First-principles data

In experiments on unstrained NbCrN (P4/nmm), the volume is 11.36 Å³/atom (diffraction).
Q: What does r²SCAN give for Z phase (NbCrN) (ε_[001] = -2%, uniaxial)?
A: The volume is 11.0 Å³/atom.

Q: What does MACE-MPA-0 (machine-learned potential) give for In1 Mg1 Rh2 (space group Fm-3m)?
A: The volume is 16.3 Å³/atom.